RaS₂ (C2/c, monoclinic), +1.6% biaxial strain in the (001) plane, other dimensions held by r²SCAN (remark: without LO-TO splitting) => highest phonon wavenumber at q = 0 (without LO–TO splitting) 470 cm-1
zirconium orthogermanate (Cmmm, orthorhombic), +3% biaxial strain in the (001) plane, other dimensions held by r²SCAN (remark: without LO-TO splitting) => highest phonon wavenumber at q = 0 (without LO–TO splitting) 733 cm-1 [experiment: unstrained ZrGeO4 (I41/a): highest zone-centre phonon = 802 cm⁻¹ (powder, Raman spectroscopy)]
AgBSe₂ (Cc, monoclinic), at 4 GPa by PBEsol (remark: without LO-TO splitting) => highest phonon wavenumber at q = 0 (without LO–TO splitting) 808 cm-1
pyrite-type silicon(IV) oxide, at 1.5 GPa by PBEsol (remark: without LO-TO splitting) => highest phonon wavenumber at q = 0 (without LO–TO splitting) 810 cm-1 [experiment: SiO2 (P42/mnm) at ambient pressure: highest zone-centre phonon = 966.2 cm⁻¹ (Raman)]
InAl₂P₂Sb (I-4m2, tetragonal), at 4 GPa by r²SCAN (remark: without LO-TO splitting) => highest phonon wavenumber at q = 0 (without LO–TO splitting) 424 cm-1
GaAl2BAs4 (Amm2) by r²SCAN (remark: without LO-TO splitting) => highest phonon wavenumber at q = 0 (without LO–TO splitting) 540 cm-1
bismuth thiobromide (P2₁/m, monoclinic), -1.6% biaxial strain in the (100) plane by r²SCAN+D3(BJ) (remark: without LO-TO splitting) => highest phonon wavenumber at q = 0 (without LO–TO splitting) 268 cm-1 [experiment: BiSBr (Pnma): highest zone-centre phonon = 287 cm⁻¹ (at room temperature, by Raman spectroscopy, on crystals)]
InBNP (P3m1, trigonal), at 10 GPa by r²SCAN (remark: without LO-TO splitting) => highest phonon wavenumber at q = 0 (without LO–TO splitting) 971 cm-1
Hf₂Co (I4/mcm, tetragonal) by MACE-MPA-0 (machine-learned potential) (remark: without LO-TO splitting) => highest phonon wavenumber at q = 0 (without LO–TO splitting) 197 cm-1
BaBi2O4 (C2/m), at 1.5 GPa by MACE-MPA-0+D3(BJ) (machine-learned potential) (remark: without LO-TO splitting) => highest phonon wavenumber at q = 0 (without LO–TO splitting) 640 cm-1
Y₂ZrN₃ (I4/mmm, tetragonal) by PET-OMAD-S (machine-learned potential) (remark: without LO-TO splitting) => highest phonon wavenumber at q = 0 (without LO–TO splitting) 560 cm-1
discandium trisulfide (Pbcn, orthorhombic) by r²SCAN (remark: without LO-TO splitting) => highest phonon wavenumber at q = 0 (without LO–TO splitting) 346 cm-1
V₂Co₃ (Immm, orthorhombic), at 12 GPa by HSE06 (remark: doubtful: it relaxed to a cell whose proportions differ from the given one's by over 8%; without LO-TO splitting) => highest phonon wavenumber at q = 0 (without LO–TO splitting) 349 cm-1
La3In2 (Immm), -3.6% biaxial strain in the (010) plane by PET-OMAD-S (machine-learned potential) (remark: without LO-TO splitting) => highest phonon wavenumber at q = 0 (without LO–TO splitting) 157 cm-1
Cs2NbOF5 (I4mm) by r²SCAN+D3(BJ)-ATM (remark: without LO-TO splitting) => highest phonon wavenumber at q = 0 (without LO–TO splitting) 892 cm-1
Nb₄InC₂O (P-6m2, hexagonal) by PBEsol (remark: without LO-TO splitting) => highest phonon wavenumber at q = 0 (without LO–TO splitting) 708 cm-1